Calculated properties

When Bi substituting for Se in Sn2S3Se [P3m1] (1 in 4) is calculated with PET-OMat-S (machine-learned potential) (remark: doubtful: it includes the strain energy of another functional's geometry), the energy of substitution is 1.5 eV.

We ran PET-MAD-S 1.6 (machine-learned potential) on ordered Sc₀.₂₅Al₀.₇₅N [No. 221] and found that its G_VRH is 203.4 GPa, its Hill Young's modulus EH is 476.9 GPa, its enthalpy of mixing ΔH_mix from the Fm-3m end members ScN and AlN is 153.3 meV atom⁻¹, its ν (Hill average) is 0.172, its vL (polycrystal) is 11.15 km/s and its vt (polycrystal) is 7.017 km/s.

When N replacing O (site 2 of 4) in ZnMg₆O₇ [No. 166] (dopant: N, 4.76%) is calculated with DFT (PBEsol), the lattice parameter a is 2.987 Å, the lattice constant c is 51.41 Å, the average bond length at the dopant site (6 nearest neighbors) is 2.141 Å and the change in cell volume per atom is 0.721 %.

Experiment gives SnS (Pnma) a = 11.19, b = 3.98, c = 4.33 Å (295 K, synchrotron powder XRD, on the paper's own axes) and a density of 5.2 g/cm³ (orthorhombic). When α-SnS [Pnma] is calculated with rVV10, the lattice parameter a is 11.50 Å, the length of lattice vector b is 4.067 Å, the lattice constant c is 4.428 Å, the density ρ is 4.835 g/cc, the ⟨dNN⟩ is 2.684 Å and the mean interlayer distance is 5.750 Å.

We ran vdW-DF2 on In₂Ba₃O₆ [No. 139] and found that its theoretical smallest direct gap is 1.511 eV.

When L11 CuNi is calculated with r2SCAN meta-GGA (remark: doubtful), the magnetization M is 0.1 Bohr magnetons per atom.

When P replacing Se (next to 3 W) in WNbSe₄ [No. 187] (on 1 of 16 sublattice sites) is calculated with rev-vdW-DF2, the electronic density of states near the Fermi level (within about 0.4 eV) is 0.542 states/eV per atom.

When Zr (α (hcp), P63/mmc) is measured, the mean surface energy is 1.9 J/m². When a zirconium(001) slab [No. 225] (film thickness 9.1 Å) is calculated with r2SCAN meta-GGA, the surface energy per unit area is 1.5 J/m^2.

We ran DFT (PBE) on a neutral Si vacancy defect (4-fold site) in ordered Ge₁.₅Si₁.₅N₄ [No. 44] (calculated in a cell of 28 atoms) and found that its average displacement of first-nearest-neighbor atoms away from the defect site is 0.340 Å and its max. displacement of host atoms is 0.468 Å.

When a Si₂CGe(11-20) slab [No. 160] (film thickness 8.8 Å) is calculated with DFT (PBE), the WF is 4.7 eV.

When the (11-20) surface of SnGe2SeTe2 [P3m1] (8.4 Å film) is calculated with PW91, the valence band maximum below the vacuum level is 4.8 eV.

We ran DFT (PBEsol) on Ni₃PtSi₈ [No. 123] and found that its electronic density of states near the Fermi level (within about 0.4 eV) is 0.299 states/eV per atom.

When Ga₂InAu₃Sb₂ [No. 25] is calculated with DFT (PBEsol), the electronic density of states near the Fermi level (within about 0.4 eV) is 0.372 states/eV per atom.

We ran DFT (PBE) on C replacing Ge in Ge₂Si₅ [No. 74] (dopant: C, 25%) and found that its lattice parameter a is 3.812 Å, its length of lattice vector b is 26.66 Å, its lattice constant c is 5.378 Å, its average bond length at the dopant site (4 nearest neighbors) is 2.094 Å and its change in cell volume per atom is -8.315 %.

We ran r2SCAN meta-GGA on ordered ZrAs₁.₅P₀.₅ [No. 6] and found that its enthalpy of formation is -1.0 eV/atom.

We ran r2SCAN+D4 on a neutral Zn vacancy in BaZnAsF [P4/nmm] (32-atom cell) (remark: doubtful: the moment doesn't fit the electron count, so bands are partly filled on this k-mesh) and found that its theoretical largest gap near EF is 0.801 eV and its theoretical HOMO-LUMO gap is 0.000 eV.

When a (100) surface slab of titanium monosilicide (~11 Å thick, outermost Ti replaced by Ta) is calculated with LDA+SOC, the theoretical energy band gap is 0.0 eV.

When a neutral Se-on-Ge antisite (next to 1 Se and 2 Te) in SnGeSeTe [No. 6] (vs. pure elements, 32 atoms/cell) is calculated with rVV10, the ΔEf is 1.1 eV.

We ran DFT-LDA on an ordered MoAs₀.₅P₀.₅(010) slab [No. 26] (film thickness 19.2 Å) and found that its electronic density of states near the Fermi level (within about 0.2 eV) is 0.639 states/eV per atom.

Measurements on Ge2N2O (Cmc21) find a volume of 13.68 Å³/atom (diffraction). When Ge₂N₂O [No. 36] is calculated with MACE-MPA-0 (machine-learned potential), the volume per atom is 14 Å^3/atom.

We ran PET-OMAD-S (machine-learned potential) on a β-cesium chloride(001) slab (film thickness 6.9 Å) and found that its surface energy per unit area is 0.1 J/m^2.

When a two-dimensional (2D) nanosheet of boron nitride [No. 42] (4L) is calculated with optB88-vdW, the valence band maximum below the vacuum level is 6.0 eV.

When TaWTe₄ [No. 187] is calculated with rev-vdW-DF2, the single-crystal elastic constant C33 is 44.96 GPa, the single-crystal elastic constant C44 is 18.26 GPa and the ν (Hill average) is 0.213.

When VNbTa₂O₁₀ [No. 6] is calculated with DFT (PBE), the electron effective mass m* is 1.70 mₑ.

We ran DFT (PBE) on As replacing Si (next to 2 Ge, 3 Mo, 3 Si and 2 W) in MoW₂Si₄Ge₂ [No. 5] (on 1 of 12 sublattice sites) and found that its lattice parameter a is 4.698 Å, its length of lattice vector b is 8.191 Å, its lattice constant c is 6.730 Å, its average bond length at the dopant site (10 nearest neighbors) is 2.720 Å and its change in cell volume per atom is 1.237 %.

When a two-dimensional (2D) nanosheet of WTaS₂Te₂ [No. 8] (1L) is calculated with vdW-DF-cx, the enthalpy of formation is -0.5 eV/atom.

We ran DFT (PBE) on ordered ZnS₀.₅Se₀.₅ [No. 160] and found that its theoretical energy band gap is 1.6 eV.

We ran DFT (PBEsol) on an AlAgPtCo(110) slab [No. 216] (film thickness 6.4 Å) and found that its surface energy per unit area is 1.6 J/m^2.

When In₂GaScO₆ [No. 146] is calculated with DFT (PBE), the orientationally averaged electronic relative permittivity εr,∞ is 4.806, the long-wavelength refractive index n∞ averaged over polarisation directions is 2.192 and the birefringence (ne − no) is -0.072.

When In replacing Pt (site 3 of 3) in Pt₃Se₄Te₂ [No. 156] (on 1 of 12 sublattice sites) is calculated with DFT (PBE) (remark: doubtful: it includes the strain energy of another functional's geometry), the energy of substitution is -0.3 eV.

When a BAlAsSb(11-20) slab [No. 156] (film thickness 3.8 Å) is calculated with DFT (PBEsol), the conduction band minimum below the vacuum level is 4.4 eV.

When TaW6 [C2/m] is calculated with DFT (PBE), the electronic density of states near the Fermi level (within about 0.2 eV) is 0.390 states/eV per atom.